Computed values

Task: estimate the PET-OMat-S+D3(BJ) (machine-learned potential) result for Hf4TiS6Se4 (P3m1) ([1-100] axis strained uniaxially by +1%).
Answer: volume 22.1 Å³ per atom

Task: estimate the LDA result for SnGe2C (R3m) (ε_biax = -1% in the (0001) plane).
Answer: density of states within about 0.2 eV of the Fermi level 0.078 states/eV per atom

Task: estimate the rVV10 result for Zr2Ti2GeSi (P4mm) (ε_biax = +1% in the (001) plane).
Answer: density of states within about 0.2 eV of the Fermi level 0.915 states/eV per atom, energy relative to the unstrained cell 2.697 meV/atom and mean in-plane stress, positive in tension 2.410 GPa

Task: estimate the HISS result for In2PdNi (P4/mmm).
Answer: elastic Debye temperature 290.2 K

Q: What does PBEsol give for Cd6ZnTe7 (R3m) (remark: without LO-TO splitting)?
A: The top optical phonon is 183 cm⁻¹.

Q: What does r2SCAN give for Ru3NiAl4 (Pmmm)?
A: The resistivity at 300 K is 9.4 μΩ cm.

Task: estimate the rVV10 result for ScBr2I (C2/m) (remark: doubtful: it relaxed to a cell whose proportions differ from the given one's by over 8%).
Answer: energy of formation -1.56 eV per atom

Q: What does MACE-MPA-0 (machine-learned potential) give for Ni3AuIn4 (Im-3m) (remark: without LO-TO splitting)?
A: The top optical phonon is 184 cm⁻¹.

Q: What does HSE06 give for ZnHfN2 (P3m1)?
A: The computed smallest direct gap is 3.626 eV.

Q: What does HISS give for MgPd5 (Cmmm) (pressure: 4.5 GPa)?
A: The volume is 14.7 Å³ per atom.

Q: What does GW (G0W0@r2SCAN) give for KCs4CuO2Se (P4/mmm)?
A: The computed band gap is 1.90 eV.

Task: estimate the B3LYP result for Ba3S2Se (P-3m1) (on the lattice of Pb3S2Se).
Answer: computed smallest direct gap 3.010 eV

Q: What does HSE06 give for KBiO2 (C2/c)?
A: The computed smallest direct gap is 2.719 eV.

Task: estimate the PBEsol result for GdTaO4 (P2/c) ((001) biaxial strain, ε∥ = +2%, ε⊥ = 0).
Answer: net moment 1.17 μB per atom
When unstrained GdTaO4 (C2/c) is measured, the saturation moment per atom is 1.147 μB (powder, saturating magnetisation at 2 K and 9 T).

Task: estimate the PBEsol result for CdZn3SeTe2S (Pm).
Answer: longitudinal speed of sound in a polycrystal 3.954 km/s, transverse speed of sound in a polycrystal 2.043 km/s and elastic Debye temperature 231.0 K

Task: estimate the LDA result for Cs2S2O5 (P1).
Answer: volume 20.3 Å³ per atom